Computed values

Hf2TiSiGe (space group Pmc21); HISS; computed band-gap energy: 0.00 eV
Ba-Ca-Zn compound BaCaZn (space group P4/mmm), (110) facet, 5.5 Å thick film; HSE06; computed band-gap energy: 0.00 eV
Ba-Pt-Ni-Al compound BaPtNiAl5 (space group Imm2), (010) facet, 14.4 Å thick film; r2SCAN+rVV10; computed band-gap energy: 0.00 eV
tantalum vanadium tungsten silicide TaVWSi6 (space group Fmm2), (100) facet, 9.1 Å thick film; PBEsol; computed band-gap energy: 0.00 eV
scandium palladium silicide ScPdSi (space group P-6m2), (11-20) facet, 10.6 Å thick film; HSE06; computed band-gap energy: 0.00 eV [experiment: bulk ScPdSi (Pnma): band gap 0 eV (a metal, no gap)]
Hf-Fe-Pt compound Hf4FePt (space group P4/mcc), (101) facet, 8.3 Å thick film; vdW-DF3-opt2; computed band-gap energy: 0.00 eV
SrMgPdGe2 (space group I-4m2), (100) surface, 4.3 Å film; HSE12s; computed band-gap energy: 0.00 eV
W-Mo compound W2Mo5 (space group I4/mmm); HSE06; computed band-gap energy: 0.00 eV
Mg-Sc-Cu-Ni compound MgSc5Cu3Ni3 (space group Imm2); HSEsol; computed band-gap energy: 0.00 eV
ZnGeSbAs (space group I2_12_12_1); PBEsol; computed band-gap energy: 0.00 eV
(100) MnBiS2Br surface (space group C2/m), 12.5 Å thick film; HSE06 (remark: not the ground state); computed band-gap energy: 1.31 eV
(100) Cs2MoOBr5 surface (space group I4mm), 15.0 Å thick film; HISS; computed band-gap energy: 3.31 eV
iridium disulphide (IrS2) (space group Pa-3); TASK; computed band-gap energy: 0.00 eV [experiment: IrS2 (Pnma): optical gap 0.9 eV (300 K, direct)]
V-Cr compound VCr8 (space group I4/mmm), (100) facet, 12.7 Å thick film; r2SCAN; computed band-gap energy: 0.00 eV
Mg5Au4Ge (space group P4/mmm), (110) surface, 9.2 Å film; r2SCAN; computed band-gap energy: 0.00 eV
barium calcium ruthenium oxide Ba2CaRuO6 (space group Fm-3m), (110) facet, 8.8 Å thick film; vdW-DF2 (remark: not the ground state); computed band-gap energy: 0.00 eV